Computed values

vdW-DF-cx predicts that D022 hafnium trialuminide [I4/mmm] has a formation energy of -0.4 eV per atom.
PET-OMat-S (machine-learned potential) gives TaSi5C6 [P3m1] (-1.6% (11-20) biaxial strain) a volume of 11 Å³ per atom.
DFT-LDA predicts that ScCo6Ge6 [P6/mmm] has a density of states within about 0.4 eV of the Fermi level of 0.692 states/eV per atom.
DFT (PBE) predicts that Y4As2Te3 [P-6m2] (remark: without LO-TO splitting) has a highest zone-center phonon frequency of 211 cm⁻¹.
DFT (PBE) predicts that ordered HgS0.5Se0.5 [R-3m] has an elastic Debye temperature of 159.0 K.
DFT (PBEsol) predicts that iridium (Ir) [Fd-3m] has a density of states within about 0.2 eV of the Fermi level of 1.737 states/eV per atom.
MACE-MPA-0 (machine-learned potential) gives ScAlSe2Te [R3m] (remark: doubtful: it includes the strain energy of another functional's geometry) a formation energy of -1.1 eV per atom.
PET-OMat-S (machine-learned potential) gives Fe3Co3Mg2C2 [P4mm] a lowest optical phonon at the zone centre (negative if imaginary) of 122.2 cm⁻¹.
WC gives CoTi [Pm-3m] (remark: not the ground state; doubtful) a net magnetic moment of 0.3 μB per atom.
DFT (PBE) predicts that ordered In0.25Al0.75Sb [R3m] has a volume of 32 Å³ per atom.
DFT (PBEsol) gives NbC [F-43m] (-0.75% uniaxial strain along [111]) a volume of 14 Å³ per atom. Experiment gives unstrained NbC (Fm-3m) a volume of 11.16 Å³/atom (diffraction).
DFT (PBEsol) predicts that SnSi2GeO8 [C2] has a lattice constant a of 7.136 Å, a lattice constant b of 7.121 Å, a lattice constant c of 7.248 Å, a density of 3.385 g/cm³, a mean distance to the nearest neighbour of 1.666 Å and a β of the conventional cell of 90.00 °.
r2SCAN meta-GGA gives InGaO3 [R3c] (uniaxial strain ∥ [0001]: +4.5%) a volume of 11 Å³ per atom. Measurements on unstrained InGaO3 (P63/mmc) find a volume of 11.42 Å³/atom (diffraction).
GFN1-xTB (tight binding) predicts that boron nitride (BN) [Fmm2] (uniaxial strain ∥ [010]: -3%) (remark: doubtful) has a hole mass (harmonic mean over directions) of 1.373 m_e.
DFT-LDA predicts that Ge2Sc2Te5 [P-3m1] has a hole mass (harmonic mean over directions) of 0.521 m_e.
PET-OMat-S (machine-learned potential) predicts that RbBiO3 [Pm-3m] (-0.8% uniaxial strain along [110]) has an energy relative to the unstrained cell of 0.440 meV/atom and a uniaxial stress, positive in tension of -1.101 GPa.
r2SCAN meta-GGA gives ordered Sn0.125Si0.375Ge0.5 [I-42m] (under +3.6% shear between [001] and [110]) an energy relative to the unstrained cell of 6.214 meV/atom and a shear stress of 2.411 GPa.
DFT (PBE) predicts that YGa2N3 [P3m1] has a calculated band gap of 1.2 eV.
PET-OMat-S+D3(BJ) (machine-learned potential) gives In2GaAlSb4 [P-4m2] a volume of 32 Å³ per atom.
PET-MAD-S 1.6 (machine-learned potential) predicts that RhPt [R-3m] (-0.8% (0001) biaxial strain) has an energy relative to the unstrained cell of 2.457 meV/atom and a mean in-plane stress, positive in tension of -3.439 GPa.
r2SCAN meta-GGA predicts that Zr8Mo4CN3 [P-3m1] has a lattice constant a of 3.185 Å, a lattice constant c of 29.27 Å, a density of 7.538 g/cm³ and a mean distance to the nearest neighbour of 2.448 Å.
DFT (PBEsol) predicts that 21R-carborundum (uniaxial strain ∥ [0001]: +4.5%) has a lattice constant a of 3.070 Å, a lattice constant c of 55.27 Å, a density of 3.098 g/cm³, a mean distance to the nearest neighbour of 1.897 Å, a shortest distance from Si to its first shell of neighbours of 1.896 Å and a longest distance from Si to its first shell of neighbours of 1.962 Å. As measured, unstrained SiC (21R, R3m) has a = 3.08, c = 52.89 Å. As measured, unstrained SiC (4-layer polytype, P63mc) has a density of 3.21 g/cm³ (ceramic, sintered, mixed 4H/6H, powder with 0.6 wt% O).
DFT (PBEsol) gives anti-CdCl2-type dicesium oxide [R-3m] (+2.4% (0001) biaxial strain, out-of-plane dimension fixed) an energy relative to the unstrained cell of 3.372 meV/atom and a mean in-plane stress, positive in tension of 0.630 GPa.
DFT (PBEsol) predicts that Mg2Cd2SSeTe2 [Pmm2] (+1% (001) biaxial strain) has a mean electron effective mass of 0.13 electron masses.